r²SCAN+D3(BJ)+SOC run on NbSn3SSe7 (space group P3m1) finished: density of states within about 0.4 eV of the Fermi level = 0.207 states/eV per atom
DFT (LDA) run on SrRu2GeAs (space group Fmm2), I4mm order finished: density of states within about 0.4 eV of the Fermi level = 0.489 states/eV per atom
DFT (LDA) run on Hf4ZrBN4 (space group I4/m) (remark: doubtful: it includes the strain energy of another functional's geometry) finished: energy of formation = -1.87 eV/atom
DFT (r2SCAN) run on intermetallic Sr2PdAl (space group R3m, rhombohedral) finished: elastic constant C13 = 12.42 GPa, elastic constant C33 = 30.06 GPa, elastic constant C44 = 4.70 GPa, Poisson's ratio (Hill average) = 0.371, longitudinal speed of sound in a polycrystal = 2.983 km/s, transverse speed of sound in a polycrystal = 1.352 km/s
DD-PBE0 run on cesium indium cadmium chloride (CsInCdCl6) (space group P312, trigonal), in the CsGaCdCl6 lattice finished: calculated smallest direct gap = 6.796 eV
DFT-PBEsol run on cerium manganese copper germanide (CeMnCuGe2) (space group I-4m2, tetragonal) (remark: doubtful: the average over energy may be far from the value at the Fermi level itself, and can even change the other way) finished: density of states within about 0.2 eV of the Fermi level = 1.893 states/eV per atom, spin polarisation near the Fermi level = 32.99 %
hybrid DFT (HSE06) run on CdPb4S2Se3 (space group R-3m, rhombohedral) finished: elastic Debye temperature = 193.9 K
DFT (LDA) run on CrMn2Cl6 (space group C2/m) finished: largest spin moment on one atom = 4.580 μB
SOGGA run on CaZnAsI (space group R-3m), +3.6% shear strain between [1-100] and [0001] finished: calculated band gap = 0.62 eV
vdW-DF3-opt1 run on HfSe2Te2Zr (space group P2/m, monoclinic), +3% axial strain in the [100] direction finished: energy relative to the unstrained cell = 2.433 meV/atom, uniaxial stress, positive in tension = 0.891 GPa
DFT (r2SCAN) run on molybdenum gallium oxide (MoGaO4) (space group Cmmm, orthorhombic) finished: bulk modulus = 242 GPa
SG4 run on Hf3S5Te (space group P31m) (remark: doubtful: it includes the strain energy of another functional's geometry) finished: energy of formation = -1.42 eV/atom
SevenNet-l3i5 (machine-learned potential) run on intermetallic ScMnPb (space group P4/nmm, tetragonal) finished: shear modulus (Hill average) = 14.74 GPa, Young's modulus (Hill average) = 41.05 GPa, elastic constant C11 = 78.26 GPa, elastic constant C12 = 71.57 GPa, elastic constant C13 = 49.09 GPa, elastic constant C33 = 80.70 GPa
DFT-PBEsol run on O2Si (space group P212121, orthorhombic), -0.5% isotropic strain within the (001) plane finished: calculated smallest direct gap = 5.561 eV; vs lab value: unstrained O2Si (P42/mnm): optical gap = 8.75 eV (single crystal, 290 K, optical absorption threshold)
DFT (r2SCAN) run on Mg7Se5Te2 (space group R3m, rhombohedral), +1% axial strain in the [11-20] direction finished: hole mass (harmonic mean over directions) = 0.564 m_e, energy relative to the unstrained cell = 0.398 meV/atom, uniaxial stress, positive in tension = 0.458 GPa
DFT-PBEsol run on thallium niobium fluoride (TlNbF8) (space group Amm2, orthorhombic), in the ScNbF8 lattice finished: calculated smallest direct gap = 2.824 eV
DFT-PBEsol run on Ge6Se5Te (space group C2/m, monoclinic), -1% axial strain in the [010] direction finished: volume = 22.1 Å³/atom
DFT-PBEsol run on intermetallic Mn3Co4Al (space group Cmmm, orthorhombic), +0.75% isotropic strain within the (001) plane finished: lattice constant a = 5.646 Å, lattice constant b = 11.29 Å, lattice constant c = 2.808 Å, density = 7.933 g/cm³, mean distance to the nearest neighbour = 2.431 Å, shortest distance from Mn to its first shell of neighbours = 2.423 Å
DFT (r2SCAN) run on lutetium platinum arsenide (LuPt5As) (space group P4/mmm, tetragonal) finished: bulk modulus = 200 GPa
HSE06+D3(BJ) run on AsFO (space group P21, monoclinic) finished: calculated band gap = 5.39 eV
DFT (LDA) run on fct FePt finished: volume = 13.1 Å³/atom; vs lab value: volume = 13.70 Å³/atom (diffraction)
GW (G0W0@r²SCAN) run on Bi3GaS3Te3 (space group Pm) finished: onset of strong absorption (10 per μm) = 2.156 eV, reflectance at 589 nm = 42.56 %, refractive index at 589 nm = 4.721, extinction coefficient at 589 nm = 0.386, refractive index at 193 nm = 0.932, extinction coefficient at 193 nm = 1.869
MACE-MPA-0 (machine-learned potential) run on Pb4SSn2Te5 (space group P3m1, trigonal) (remark: without LO-TO splitting) finished: top optical phonon = 182 cm-1
DFT-PBEsol run on Ba2AlBi5 (space group I4mm) finished: elastic constant C33 = 42.40 GPa, elastic constant C44 = 21.87 GPa, Poisson's ratio (Hill average) = 0.307, longitudinal speed of sound in a polycrystal = 2.601 km/s, transverse speed of sound in a polycrystal = 1.373 km/s, elastic Debye temperature = 143.8 K